Simulation summary

La2CdSnO6 (P21/c), (001) surface, 9.0 Å film; PBE; ionization energy: 5.46 eV
ordered Ga2.5Al0.5N2P (#156), neutral nitrogen self-interstitial, 36-atom cell, μi = μi(pure element); PBE; formation energy: 1.78 eV
TiSnS4 (#10), 2D sheet, 1-layer-thick film; PBE+D3(BJ); ionization energy: 6.31 eV
ordered Hf0.25Ti0.75O2 (#71), niobium dopant on a titanium site (site 2 of 2), on 1 of 9 sublattice sites; PET-OMat-S (machine-learned potential); substitution energy: 1.34 eV
FeSb2 (#58); PBE (remark: doubtful: it includes the strain energy of another functional's geometry); formation energy: -0.02 eV/atom; vs measured: formation enthalpy -15.1 kJ/mol (298 K)
NbWSSe3 (P3m1); r²SCAN+D3(BJ) (remark: doubtful); density of states within about 0.4 eV of the Fermi level: 0.389 states/eV per atom
GaAl2Sb3, (11-20)-oriented film, ~9 Å thick ({110} of the parent cubic lattice), outermost Sb replaced by Bi; r²SCAN; calculated band gap: 0.72 eV
α-quartz GeO2 (P3121), (0001) surface, 9.5 Å film; HSE06@PBE; electron affinity: 4.18 eV
ordered Hg0.5Zn0.5S0.75Se0.25 (#156), neutral selenium-on-mercury antisite defect (next to 3 S and 1 Se), cell size N_atoms = 32; PBEsol; mean outward shift of the defect site's first shell of neighbours: -0.005 Å; largest shift of a host atom: 0.679 Å
W3MoN4 (P3m1), neutral B interstitial, 32-atom cell, from the pure elements; WC (remark: doubtful: it includes the strain energy of another functional's geometry); formation energy: 0.24 eV
Sn3ZnO4 (#38), 2D sheet, number of layers: 2; PBE+D3(BJ); cleavage energy: 0.45 J/m2
GaP, sulfur dopant on a phosphorus site, on 1 of 16 sublattice sites; PBE; lattice constant a: 5.525 Å; mean distance from the doped site to its 4 nearest neighbours: 2.478 Å; change in volume per atom: 1.091 %
In2AlPSb2 (#44), (010) facet, 4.4 Å slab; PBEsol; electron affinity: 4.00 eV
ordered GaTe0.25Se0.75 (#156), sulfur dopant on a selenium site (site 2 of 3), on 1 of 12 sublattice sites; PBE+D3(BJ); lattice constant a: 3.842 Å; lattice constant c: 16.20 Å; mean distance from the doped site to its 3 nearest neighbours: 2.397 Å; change in volume per atom: -0.706 %
MoSeTe (#186), 2D sheet, number of layers: 2; LDA+SOC (remark: doubtful); electron affinity: 3.73 eV
ordered Zr0.5Ti0.5Si (#31); r²SCAN; volume: 16.2 Å³/atom
SnGe3Te4 (Cm); PBEsol; lattice constant a: 12.05 Å; lattice constant b: 8.465 Å; lattice constant c: 4.279 Å
In2GaAs3 (#119), (100) facet, 8.3 Å slab; LDA; ionization energy: 5.02 eV
Sc3InN4 (Pmmm); PET-OMAD-S (machine-learned potential); formation energy: -1.50 eV/atom
In4AsP2N (#111); LDA (remark: doubtful); density of states within about 0.4 eV of the Fermi level: 0.083 states/eV per atom
ilmenite-type ZnGeO3 (R-3), neutral Zn-on-Ge antisite, 40-atom cell; AM05 (remark: doubtful: a missing or small moment may come from starting with too little spin, or none); net spin moment of the cell: 0.000 μB; largest spin moment on one atom: 0.000 μB
CuCoAl2 (P4/mmm), (110) surface, 8.0 Å film; LDA; surface energy: 1.87 J/m2
alpha-cristobalite SiO2 (P41212); r²SCAN+D4; calculated smallest direct gap: 6.375 eV; vs measured: SiO2 (P42/mnm): optical gap 8.75 eV (single crystal, 290 K, optical absorption threshold)
HfS2 (#186), 2D sheet, number of layers: 2; HSE06; ionization energy: 6.87 eV
LaAu (Cmcm); vdW-DF; formation energy: -0.86 eV/atom
KSb (P21/c); PBE; shortest distance between two atoms: 2.883 Å
ordered Mg0.75Zn0.25O (#221), lithium dopant on a zinc site, on 1 of 8 sublattice sites; PET-OMat-S (machine-learned potential); substitution energy: -1.31 eV
Al2CO (P-6m2), N substituting for C, 1 in 8; r²SCAN; lattice constant a: 3.429 Å; lattice constant c: 4.093 Å; mean distance from the doped site to its 5 nearest neighbours: 2.023 Å; change in volume per atom: 0.233 %
NiB (Cmcm), neutral B vacancy, 24-atom cell; r²SCAN; density of states within about 0.4 eV of the Fermi level: 0.339 states/eV per atom
BiSbS3 (#8); PBE+D3(BJ); lattice constant a: 14.30 Å; lattice constant b: 3.845 Å; lattice constant c: 8.824 Å; density: 5.859 g/cm³; mean distance to the nearest neighbour: 2.579 Å; β of the conventional cell: 94.16 °
ordered ZnS0.5Se0.5 (#156), (11-20) facet, 3.9 Å slab; PET-OMAD-S (machine-learned potential); surface energy: 0.34 J/m2
ScAlO3 (#167); MACE-MPA-0 (machine-learned potential) (remark: doubtful: the cell is unstable against strain in DFT); elastic constant C11: 177.7 GPa; elastic constant C12: 391.7 GPa; elastic constant C13: 87.88 GPa; elastic constant C33: 287.6 GPa; elastic constant C44: 82.78 GPa